| formula | symmetry | system | functional | remark | result | lab value |
|---|---|---|---|---|---|---|
| Zn₅STe₄ | R3m | - | MACE-MPA-0 (machine-learned potential) | without LO-TO splitting | top zone-centre optical mode 273 cm-1 | - |
| BeZnS₂ | P4̄m2 | - | rSCAN | - | effective mass of electrons 0.41 mₑ | - |
| Cu₂CdSnSeS₃ | Cm | - | r²SCAN | - | ΔHf -0.5 eV atom⁻¹ | - |
| Ba₂Pt₂Zn | Immm | - | TM | - | N(E) within ~0.2 eV of EF 0.615 states/eV per atom | - |
| Al2SSe2 | Cc | - | GGA-PBEsol | - | static dielectric constant 10 | - |
| LiCaYF₆ | P3 | - | HSE | - | computed electronic band gap 10.3 eV | - |
| NbRuMo₂ | P4/mmm | - | HSE | - | volume 15 Å^3/atom | - |
| stannite-type Cu₂MnSnS₄ | - | biaxially strained by +1.5% in the (110) plane | r²SCAN | - | maximum local spin moment 4.325 Bohr magnetons; energy difference ΔE with respect to the unstrained lattice 3.484 meV/atom; average of the two in-plane principal stresses (tension taken as positive) 1.832 GPa | unstrained Cu2MnSnS4 (I-42m): ordered moment = 4.28 μB (single crystal, for Mn, 2 K, single-crystal neutron diffraction) |